Calculated properties

We ran r2SCAN meta-GGA on K2BaCaNb2O8 (P-3m1, no. 164) and found that its calculated band gap is 5.06 eV.

When tungsten mononitride (Pm-3m, no. 221) is calculated with r2SCAN meta-GGA, the calculated band gap is 0.00 eV.

When Y2B2O (R-3m, no. 166) is calculated with r2SCAN meta-GGA, the calculated band gap is 0.00 eV.

When MgTa4N3 (magnesium tantalum nitride) (P-1, no. 2) is calculated with r2SCAN meta-GGA, the calculated band gap is 0.00 eV.

When BiIn4Sb3O16 (P-1, no. 2) is calculated with r2SCAN meta-GGA, the calculated band gap is 1.07 eV.

We ran r2SCAN meta-GGA on intermetallic Ho2PtAl3 (R-3m, no. 166) (remark: 4f levels left out) and found that its calculated band gap is 0.00 eV.

When Ta2FeCoSb2 (P-4m2) is calculated with r2SCAN meta-GGA, the calculated band gap is 0.00 eV.

When Lu2Zr2Cu2O (lutetium zirconium copper oxide) (I4/mmm, no. 139) is calculated with r2SCAN meta-GGA, the calculated band gap is 0.00 eV.

When Ca2HfGeO6 (R3, no. 146) is calculated with HSE06 hybrid DFT, the calculated band gap is 5.73 eV.

When BiMgZnInO6 (R3, no. 146) is calculated with an optimally tuned hybrid with spin-orbit coupling, the calculated band gap is 2.55 eV.

We ran DD-r2SCANH with spin-orbit coupling on Cu2Mg3S4 (copper magnesium sulfide) (R-3m, no. 166) and found that its calculated band gap is 3.29 eV.

We ran HSE06 hybrid DFT on Hg4InGa7O16 (mercury indium gallium oxide) (R-3m, no. 166) and found that its calculated band gap is 2.08 eV.

When ZnGa2GeP4 (I-4) is calculated with G0W0 with spin-orbit coupling, the calculated band gap is 1.77 eV.

We ran DD-r2SCANH with spin-orbit coupling on BaCuAlSi2S7 (P31) and found that its calculated band gap is 3.25 eV.

We ran r2SCAN meta-GGA on ScRh4Si2 (scandium rhodium silicide) (Pnma, no. 62) and found that its calculated band gap is 0.00 eV.

When HfTiFe2Sb2 (P-4m2) is calculated with r2SCAN meta-GGA, the calculated band gap is 0.00 eV.

When Ge2Si2O7 (C2/c, no. 15) is calculated with HSE06 hybrid DFT, the calculated band gap is 5.50 eV.

We ran r2SCAN meta-GGA on YHf6Ru4Al (P4/mmm) and found that its calculated band gap is 0.00 eV.

We ran r2SCAN meta-GGA on Hf5ZnB8 (hafnium zinc boride) (Pmmm, no. 47) and found that its calculated band gap is 0.00 eV.

When Tl5Cd8Te5F11 (P-4m2, no. 115) is calculated with HSE06 hybrid DFT, the calculated band gap is 1.95 eV.

When W6RuC7 (P-6) is calculated with r2SCAN meta-GGA, the calculated band gap is 0.00 eV.

When Na4Mg3CdZn4Al4S16 (I-4) is calculated with DD-r2SCANH with spin-orbit coupling, the calculated band gap is 4.73 eV.

When cinnabar-type mercuric telluride is calculated with HSE06 hybrid DFT, the calculated band gap is 0.96 eV. Experiment gives HgTe (F-43m) a band gap of 0 eV (a semimetal, at an unstated temperature).

When HgCdS2 (Pna21) is calculated with HSE06 hybrid DFT, the calculated band gap is 1.32 eV.

When silicon dioxide (Pna21, no. 33) is calculated with GW (G0W0 from r2SCAN), the calculated band gap is 9.72 eV. In experiments on SiO2 (phase not stated), the band gap is 9.0 eV (300 K).

When MgVO2 (magnesium vanadium oxide) (Fd-3m, no. 227) is calculated with HSE06 hybrid DFT, the calculated band gap is 3.10 eV.

When LaAl12O19 (lanthanum aluminum oxide) (P63/mmc, no. 194) is calculated with r2SCAN meta-GGA, the calculated band gap is 0.00 eV.

We ran r2SCAN+rVV10 on Ta4CN (C2/m, no. 12) and found that its calculated band gap is 0.00 eV.

When TeO3 (P-31c) is calculated with HSE06 hybrid DFT, the calculated band gap is 2.46 eV. Experimentally, TeO3 (R-3c) has an optical gap of 3.1 eV (at an unstated temperature, by diffuse reflectance).

When orthorhombic calcium tin oxide is calculated with G0W0 with spin-orbit coupling, the calculated band gap is 4.78 eV. Experiment gives it a band gap of 4.6 eV (powder, diffuse reflectance).

We ran HSE06 hybrid DFT on BiGaGe7O18 (P-1, no. 2) and found that its calculated band gap is 2.44 eV.

We ran DD-r2SCANH with spin-orbit coupling on Mg4Zn4TeSe5S2 (I-42m, no. 121) and found that its calculated band gap is 3.17 eV.